First-principles data

At the r2SCAN level, Pb2MoWO8 (I-4) shows a density ρ of 7.568 g/cm3, a mean nearest-neighbor separation of 1.926 Å, a cell parameter a of 5.475 Å, a length of lattice vector c of 12.04 Å, a mean W–neighbor distance (4 nearest neighbors) of 1.797 Å and a mean Mo–neighbor distance (4 nearest neighbors) of 1.780 Å. Experimentally, PbMo0.5W0.5O4 (alloy, tungstenian wulfenite (chillagite), I41/a) has a density of 7.5 g/cm³ (single crystal, natural mineral, specific gravity, W:Mo about 1:1).
At the PBE level, ordered In0.75Ga0.25As (P-43m) shows a density ρ of 5.270 g/cm3, a mean nearest-neighbor separation of 2.581 Å, a cell parameter a of 6.082 Å and a mean In–neighbor distance (4 nearest neighbors) of 2.670 Å.
At the r2SCAN level, Ag2 Au3 Cu1 Sn2 (Pn-3m) shows a density ρ of 12.43 g/cm3, a mean nearest-neighbor separation of 2.886 Å, a cell parameter a of 6.665 Å, a mean Cu–neighbor distance (8 nearest neighbors) of 2.886 Å and a mean Au–neighbor distance (8 nearest neighbors) of 2.886 Å.
According to PBEsol, Al2 As1 O8 P1 (I-4) has a density ρ of 2.492 g/cm3, a mean nearest-neighbor separation of 1.644 Å, a cell parameter a of 7.154 Å, a length of lattice vector c of 14.99 Å, a mean As–neighbor distance (4 nearest neighbors) of 1.699 Å and a mean P–neighbor distance (4 nearest neighbors) of 1.545 Å.
According to r2SCAN, B2 Ga3 In1 P6 (C2) has a density ρ of 4.157 g/cm3, a mean nearest-neighbor separation of 2.132 Å, a cell parameter a of 11.60 Å, a length of lattice vector b of 5.221 Å, a length of lattice vector c of 7.378 Å and an interaxial angle β in the conventional cell of 108.2 °.
At the PBEsol level, thortveitite-type Mn2P2O7 (C2/m) (remark: not the ground state) shows a density ρ of 3.768 g/cm3, a mean nearest-neighbor separation of 1.642 Å, a cell parameter a of 6.618 Å, a length of lattice vector b of 8.536 Å, a length of lattice vector c of 4.544 Å and an interaxial angle β in the conventional cell of 102.9 °. In experiments on it, the density is 3.71 g/cm³ (monoclinic, 298 K) and a = 6.62, b = 8.578, c = 4.538 Å (powder, 296 K, X-ray diffraction, on the paper's own axes).
At the r2SCAN level, Br2 I1 P3 Zn6 (P31m) shows a density ρ of 4.303 g/cm3, a mean nearest-neighbor separation of 2.375 Å, a cell parameter a of 6.932 Å, a length of lattice vector c of 7.159 Å, a mean I–neighbor distance (3 nearest neighbors) of 2.792 Å and a mean Br–neighbor distance (3 nearest neighbors) of 2.635 Å.
According to PBE, Fe4Pt4NiPd3 (P1) has a density ρ of 13.45 g/cm3, a mean nearest-neighbor separation of 2.610 Å, a cell parameter a of 5.433 Å, a length of lattice vector b of 5.437 Å, a length of lattice vector c of 7.101 Å and a mean Ni–neighbor distance (12 nearest neighbors) of 2.708 Å.
According to r2SCAN, ZnCdSi2Bi4 (I-4) has a density ρ of 6.915 g/cm3, a mean nearest-neighbor separation of 2.726 Å, a cell parameter a of 6.422 Å, a length of lattice vector c of 12.46 Å, a mean Cd–neighbor distance (4 nearest neighbors) of 2.868 Å and a mean Zn–neighbor distance (4 nearest neighbors) of 2.743 Å.
According to PBE, CaLa3 (Pm-3m) has a density ρ of 4.997 g/cm3, a mean nearest-neighbor separation of 3.772 Å, a cell parameter a of 5.334 Å, a mean Ca–neighbor distance (12 nearest neighbors) of 3.772 Å and a mean La–neighbor distance (12 nearest neighbors) of 3.772 Å.
At the PBE level, As1 Au2 Na4 Sb1 (Amm2) shows a density ρ of 5.686 g/cm3, a mean nearest-neighbor separation of 2.830 Å, a cell parameter a of 5.947 Å, a length of lattice vector b of 9.161 Å, a length of lattice vector c of 7.317 Å and a mean Sb–neighbor distance (2 nearest neighbors) of 2.695 Å.
At the PBE level, As3 Ga2 In2 P1 (Pm) shows a density ρ of 5.028 g/cm3, a mean nearest-neighbor separation of 2.492 Å, a cell parameter a of 6.852 Å, a length of lattice vector b of 4.163 Å, a length of lattice vector c of 7.234 Å and an interaxial angle β in the conventional cell of 90.10 °.
At the PBE level, Li2 Nb1 O6 Ta1 (R3) shows a density ρ of 5.873 g/cm3, a mean nearest-neighbor separation of 1.940 Å, a cell parameter a of 5.189 Å, a length of lattice vector c of 13.96 Å, a mean Nb–neighbor distance (3 nearest neighbors) of 1.901 Å and a mean Ta–neighbor distance (3 nearest neighbors) of 1.912 Å.
According to PBEsol, Li4 P1 Sb3 Zn4 (P-43m) has a density ρ of 4.891 g/cm3, a mean nearest-neighbor separation of 2.574 Å, a cell parameter a of 6.151 Å, a mean P–neighbor distance (8 nearest neighbors) of 2.536 Å and a mean Sb–neighbor distance (8 nearest neighbors) of 2.709 Å.
At the PBEsol level, Al2 Ga1 In9 N12 (P31m) shows a density ρ of 6.447 g/cm3, a mean nearest-neighbor separation of 2.052 Å, a cell parameter a of 5.936 Å, a length of lattice vector c of 11.18 Å, a mean Al–neighbor distance (4 nearest neighbors) of 1.985 Å and a mean Ga–neighbor distance (4 nearest neighbors) of 2.055 Å.
According to r2SCAN, ordered In0.4Al0.6Sb (Imm2) has a density ρ of 4.821 g/cm3, a mean nearest-neighbor separation of 2.702 Å, a cell parameter a of 4.475 Å, a length of lattice vector b of 22.39 Å, a length of lattice vector c of 6.321 Å and a mean In–neighbor distance (4 nearest neighbors) of 2.817 Å.